Calculated properties

magnesium titanate (Cm, #8) by r2SCAN+rVV10 (remark: doubtful) => average electron effective mass 3.33 mₑ
Ta2NbC3 (P-62m, #189) by PET-OMat-S (machine-learned potential) => lowest zone-center optical phonon frequency (negative if imaginary) 117.3 1/cm
InS, sheet, on the lattice of InSe by DFT (PBEsol) => E_vac − E_VBM 6.17 eV
HfVSiGe (Pmm2, #25) by DFT (PBE) => D_calc 8.543 g/cm3, mean distance to the closest neighbouring atom 2.581 Å, lattice parameter a 3.674 Å, lattice constant b 7.519 Å, lattice constant c 4.646 Å, avg. NN distance at the V site (12 neighbors) 2.795 Å
Ba2MnFeO6 (P4/mmm, #123) by r2SCAN meta-GGA => total magnetic moment per atom 0.70 μB per atom
NaInSe2 (R-3m, #166) by DFT-LDA => V/N 23.1 A^3/atom [measured: volume 23.79 Å³/atom (diffraction)]
lead hafnate (P4mm, #99) by DFT (PBEsol) (remark: without LO-TO splitting) => top zone-centre optical mode 568 1/cm
Si2GeSn (P-4m2, #115), biaxially strained by +1.5% in the (001) plane, cell otherwise fixed by DFT (PBE) => mean distance to the closest neighbouring atom 2.526 Å, shortest bond length from Si to its first coordination sphere 2.497 Å, longest Si bond length in the first coordination shell 2.614 Å